Calculated properties

| compound | space group | functional | result | measured |
|---|---|---|---|---|
| Ti6Zn5In | Immm, No. 71 | r2SCAN | magnetic moment 0.49 μB per atom | - |
| PaPdSi | P3m1 | r2SCAN | interband ε2 (3 eV) 13; interband ε2 (5 eV) 13 | - |
| Mn2Te3 | P63/mcm | r2SCAN | electrons per atom (filled shells, Mn 3d) 5.4; band centre from the Fermi level (filled shells, Mn 3d) -3.69 eV; electrons per atom (filled shells, Te 5s) 1.9; band centre from the Fermi level (filled shells, Te 5s) -11.37 eV; electrons per atom (filled shells, Te 5p) 4.6; band centre from the Fermi level (filled shells, Te 5p) -2.92 eV | - |
| GaGeBr | Cmcm, No. 63 | r2SCAN+rVV10 | nearest neighbours (Ga–Ge) 2.43 Å; nearest neighbours (Ga–Br) 2.54 Å | - |
| CaBiF5 | C2/c, No. 15 | r2SCAN | distance to the next valence band 0.42 eV | - |
| Ca2PdAu6 | P-3m1, No. 164 | r2SCAN | colour CIELAB (L*) 81; colour CIELAB (a*) 0.00; colour CIELAB (b*) 2; colour CIELAB (C*) 2 | - |
| delta-Ni3Sb | - | r2SCAN | bulk modulus 189 GPa | - |
| MnFe3 | P-6m2, No. 187 | r2SCAN | volume 12.9 Å³ per atom | - |
| K2Ag4Se3 | C2/m | HSE06 | theoretical band gap 0.64 eV | - |
| CrRuO4 | I41md, No. 109 | r2SCAN+U | states at the Fermi level per eV per atom of its element (Cr 3d) 0.072; states at the Fermi level per eV per atom of its element (Ru 4d) 0.22; states at the Fermi level per eV per atom of its element (O 2p) 0.022 | - |
| CsMgScBr6 | P312, No. 149 | r2SCAN+rVV10 | energy above hull 48 meV/atom; cohesive energy 3.63 eV/atom; density 3.44 g/cm³ | - |
| Tl2CuAsO4 | P21, No. 4 | r2SCAN | r2SCAN gap without the coupling 1.95 eV | - |
| Ta2FeRh | P4/mmm, No. 123 | r2SCAN | nearest neighbours (Ta–Fe) 2.64 Å; nearest neighbours (Ta–Rh) 2.78 Å | - |
| Co2Zn | I4/mmm | r2SCAN | site moments (Co) 1.91 μB; site moments (Zn) -0.05 μB | - |
| Sc3CuAu2Zn3 | P-62m | r2SCAN | electrons per atom (filled shells, Zn 3d) 10; band centre from the Fermi level (filled shells, Zn 3d) -7.31 eV | - |
| MgPt3 | Cmmm, No. 65 | r2SCAN | permittivity at 633 nm (ε1) -11; permittivity at 633 nm (ε2) 14 | - |
| Y4C7 | P21/c | r2SCAN | mean Bader basin volume (Y) 14.0 Å³; mean Bader basin volume (C) 14.7 Å³ | - |
| Mn6O11F | Cm, No. 8 | r2SCAN+U | formation energy -1.90 eV per atom | - |
| Ti4AlC2Se | P-6m2, No. 187 | r2SCAN | states at the Fermi level per eV per atom of its element (Ti 3d) 0.40; states at the Fermi level per eV per atom of its element (Al 3p) 0.099; states at the Fermi level per eV per atom of its element (C 2p) 0.018; states at the Fermi level per eV per atom of its element (Se 4p) 0.025 | - |
| MgV5Ru6 | Immm, No. 71 | r2SCAN | Curie temperature 154 K; mean field temperature 179 K; Curie Weiss temperature 170 K; magnon bandwidth 395 meV | - |
| BiFePtO6 | P-31c | r2SCAN+U | mean Bader basin volume (Bi) 14.1 Å³; mean Bader basin volume (Fe) 7.2 Å³; mean Bader basin volume (Pt) 12.0 Å³; mean Bader basin volume (O) 12.0 Å³ | - |
| LaGaSe2 | Cm, No. 8 | r2SCAN + SOC | r2SCAN gap with the coupling 0.77 eV | - |
| Y3Ru2Al9 | Immm | r2SCAN | mean interband ε2 from 800 to 2500 nm 33 | - |
| La2CoAu | R-3m | r2SCAN | theoretical band gap with spin-orbit coupling 0.00 eV | - |
| RbKCo2Cl8 | P-1 | r2SCAN+U+rVV10 shifted to the HSE06 gap | refractive index at long wavelengths 1.80; electronic permittivity 3.24; refractive index at 589 nm 1.93; birefringence at long wavelengths 0.014; birefringence at 589 nm 0.049; onset of direct absorption at 1 per μm 2.54 eV | - |
| BaFe(PO4)F2 | P21/c, No. 14 | r2SCAN+U | hole mass (along [10−1]) 4.2 m_e; hole mass (along b) 7.9 m_e; hole mass (at 24° from the normal to the bc plane) 9.0 m_e | - |
| Sr2Au4Zn3Si | P-4m2, No. 115 | r2SCAN | interband ε2 (0.5 eV) 87; interband ε2 (0.75 eV) 54; interband ε2 (1 eV) 40; interband ε2 (1.25 eV) 36; interband ε2 (1.5 eV) 32; interband ε2 (2 eV) 21 | - |
| Mg2PdCuGa4 | Amm2, No. 38 | r2SCAN | wavelength (dip in reflectance) 580 nm; reflectance (dip in reflectance) 60 % | - |
| HgPdRh2O6 | Cmmm, No. 65 | r2SCAN | states at the Fermi level 0.46 per eV per atom | - |
| KPO2F2 | Pnma | r2SCAN | volume 15.4 Å³ per atom | volume = 15.87 Å³/atom (diffraction) |
| K3CrPu2Te6 | C2/m, No. 12 | r2SCAN+rVV10 | magnetic moment 1.08 μB per atom | - |
| CaAg8Te6 | R-3, No. 148 | HSE06 | theoretical band gap 0.00 eV | - |